compound; symmetry; case; experiment; functional; result
NbO₁₀PTa₂; No. 38; -; -; DFT (PBE); E_f -2.48 eV per atom
Ga₃O₆V; No. 146; -; -; PBE+U; E_f -2.29 eV per atom
PtSe₄Sn; No. 12; (100) plane strained biaxially by -1.2%; -; PBE+D3(BJ); "distance from Se to its farthest first-shell neighbor 2.699 angstrom; lattice strain perpendicular to the (100) planes 2.470 %"
CrK₃O₈V₂; No. 164; -; -; DFT (r2SCAN); net magnetic moment μ 0.00 μB/atom
KO₆ScSn₂; No. 38; 10 GPa; -; DFT (r2SCAN); "cell parameter a 7.920 angstrom; lattice constant b 5.531 angstrom; lattice constant c 5.702 angstrom; mass density 5.551 g/cm3; avg. NN distance rNN 2.064 angstrom; average distance from the Sn site to its 6 nearest neighbors 2.007 angstrom"
wurtzite CdS; No. 186; -; band gap = 2.42 eV (bulk); DFT (r2SCAN); computed energy gap 1.51 eV
S₄SnTi; No. 156; 2 GPa; -; PBE+D3(BJ); "cell parameter a 3.502 angstrom; lattice constant c 11.09 angstrom; mass density 4.158 g/cm3; avg. NN distance rNN 2.484 angstrom; shortest Ti–neighbor distance in the first coordination shell 2.434 angstrom; distance from Ti to its farthest first-shell neighbor 2.441 angstrom"
Sb₂SeTe₂; No. 12; -; Sb2SeTe2 (R-3m): volume = 30.32 Å³/atom (302 K, diffraction); PBE+D3(BJ); V/N 29.0 Å³/atom
BGa₂In₃N₆; No. 156; 2.5 GPa; -; DFT (PBE); "cell parameter a 3.298 angstrom; lattice constant c 16.24 angstrom; mass density 6.280 g/cm3; avg. NN distance rNN 1.920 angstrom; shortest B–neighbor distance in the first coordination shell 1.480 angstrom; distance from B to its farthest first-shell neighbor 1.480 angstrom"
InGa3Al2As6; P3m1; -1% biaxial strain in the (11-20) plane; -; DFT (PBEsol); V/N 23.3 Å³/atom
ordered Hf₀.₂₅Zr₀.₂₅Ti₀.₅N; No. 47; -; -; MACE-MPA-0 (machine-learned potential); E_f -1.73 eV per atom
Ge₄NiPd₂Pt; No. 6; (001) plane strained biaxially by -2.4%; -; DFT (PBE); mean density of states in a window of roughly ±0.2 eV centred on EF 0.343 states/eV per atom
ordered MgSe₀.₄Te₀.₆; No. 160; -; -; DFT (PBE); computed energy gap 1.75 eV
Co₂Cu₂Ni₃; No. 160; (0001) biaxial strain, ε∥ = -3%, ε⊥ = 0; -; DFT (PBE); computed energy gap 0.00 eV
HfLaO₆Sr₂; No. 225; -; -; DFT (LDA); E_f -3.16 eV per atom
B4AlNAs4; R3m; -; -; BLYP; hole effective mass (harmonic mean over directions) 0.325 m₀
O₉Ru₂SnSr₃; No. 123; -; -; DFT (PBE); "mean density of states in a window of roughly ±0.4 eV centred on EF 0.314 states/eV per atom; spin polarization near the Fermi level -19.23 %"
2H-BaMnO₃; No. 194; -; volume = 13.54 Å³/atom (diffraction); DFT (PBE); V/N 14.1 Å³/atom
LaO₃Y; No. 156; (10-10) biaxial strain, ε∥ = -1.5%, ε⊥ = 0; -; DFT (PBEsol); lowest zone-center optical phonon frequency (negative if imaginary) 125.5 cm-1
ordered Cd₀.₅Hg₀.₅S₀.₅Te₀.₅; No. 123; with the lattice vectors of GeHgSTe; -; DFT (PBEsol); mean density of states in a window of roughly ±0.2 eV centred on EF 0.258 states/eV per atom
BrSSb; No. 62; -; volume = 26.75 Å³/atom (diffraction); DFT (LDA); V/N 24.3 Å³/atom
AlNiRuW; No. 216; -; -; DFT (r2SCAN); "mean density of states in a window of roughly ±0.2 eV centred on EF 0.694 states/eV per atom; average band velocity magnitude at EF 3.172 10⁵ m/s"
NiPtSi; No. 216; -; -; DFT (PBE); V/N 14.7 Å³/atom
zinc-blende SeZn; -; (001) plane strained biaxially by -2%; unstrained SeZn (F-43m): volume = 22.76 Å³/atom (diffraction); Stillinger-Weber (force field); V/N 22.3 Å³/atom